compound & symmetry & case & functional & remark & result & experimental value \\
\hline
monoclinic TiS$_{3}$ & P2$_{1}$/m, monoclinic & +1.8% [100]/[010] shear strain & r2SCAN+D3(BJ) & - & calculated smallest direct gap 0.511 eV & unstrained TiS3 (P21/m): band gap 1.07 eV (optical absorption) \\
orthorhombic CSe$_{2}$ & Cmce, orthorhombic & external pressure of 4.5 GPa & rVV10 & - & calculated smallest direct gap 1.035 eV & - \\
monoclinic Al$_{2}$SSe$_{2}$ & Cc, monoclinic & - & r²SCAN & - & calculated smallest direct gap 3.270 eV & - \\
tetragonal AlZn$_{2}$LiSe$_{4}$ & I$\bar{4}$, tetragonal & - & HSE & - & calculated smallest direct gap 3.023 eV; shear modulus (Hill average) 24.77 GPa; Young's modulus (Hill average) 64.12 GPa; elastic constant C11 72.75 GPa; elastic constant C12 42.11 GPa; elastic constant C13 40.87 GPa & - \\
PdSe2F2 & P-1 & - & HSE & - & calculated smallest direct gap 0.977 eV & - \\
monoclinic Sc$_{2}$GeS$_{4}$ & C2/m, monoclinic & - & SCAN0 & - & calculated smallest direct gap 2.620 eV & - \\
monoclinic AlIn$_{2}$PAs$_{2}$ & Pm, monoclinic & uniaxial [001] strain of +2%, laterally clamped & Hartree-Fock & - & calculated smallest direct gap 6.692 eV & - \\
Rb2Au2SeS5 & C2 & on the lattice of K2Au2SeS5 & r²SCAN & - & calculated smallest direct gap 2.100 eV & - \\
α-GaAgO2 & R-3m & - & HSE & - & calculated smallest direct gap 3.423 eV & GaAgO2 (Pna21): band gap 2.19 eV (powder) \\
Cs$_3$TaSe$_4$ & I$\bar{4}$2m & - & MN15-L & doubtful & calculated smallest direct gap 1.223 eV & - \\
ScInSnTe$_{4}$ & - & sheet & HSE & - & calculated smallest direct gap 1.169 eV & - \\
trigonal Ag$_{2}$CaS$_{2}$ & P$\bar{3}$m1, trigonal & external pressure of 10 GPa & GW (G0W0@HSE06) & - & calculated smallest direct gap 2.279 eV; median energy of the optical transitions 6.882 eV & - \\